Computed values

Task: estimate the PBE+D3(BJ) result for HgBiO2 [No. 166].
Answer: density 9.358 g/cc, mean NN distance 2.298 Å, a 3.609 Å, c lattice constant 20.84 Å and minimum pair distance r_min around Bi sites 2.411 Å

Task: estimate the DFT-PBE result for HgZn2O3 [No. 5].
Answer: density 7.398 g/cc, mean NN distance 2.052 Å, a 10.91 Å, cell length b 4.819 Å, c lattice constant 6.864 Å and conventional-cell β 109.3 degrees

Q: What does DFT-PBEsol give for CdFeO2 [P4/mmm]?
A: The density is 7.256 g/cc, the mean NN distance is 2.051 Å, the a is 3.821 Å, the c lattice constant is 3.138 Å and the average Cd-site bond length (8 nearest neighbors) is 2.472 Å.

Task: estimate the DFT (r2SCAN) result for HfSnS4 [No. 51].
Answer: density 4.728 g/cc and mean NN distance 2.489 Å

Task: estimate the DFT-PBE result for CuPt-ordered InGaAs2 [R3m].
Answer: density 5.208 g/cc, mean NN distance 2.537 Å, a 4.220 Å, c lattice constant 20.74 Å and minimum pair distance r_min around Ga sites 2.483 Å

Q: What does DFT-PBEsol give for HfGeO4 [No. 65]?
A: The density is 7.983 g/cc, the mean NN distance is 1.937 Å, the a is 6.500 Å, the cell length b is 6.627 Å, the c lattice constant is 3.043 Å and the average Ge-site bond length (6 nearest neighbors) is 1.933 Å.

Task: estimate the DFT-PBEsol result for Hf2Nb2Si3Ge [No. 6].
Answer: density 9.006 g/cc, mean NN distance 2.529 Å, a 5.126 Å, cell length b 3.718 Å, c lattice constant 7.228 Å and conventional-cell β 110.5 degrees

Q: What does DFT-PBE give for L12 Fe3Ga [No. 221]?
A: The density is 8.062 g/cc, the mean NN distance is 2.585 Å, the a is 3.656 Å and the average Ga-site bond length (12 nearest neighbors) is 2.585 Å.
Experimentally, it has a = 3.701 Å (diffraction).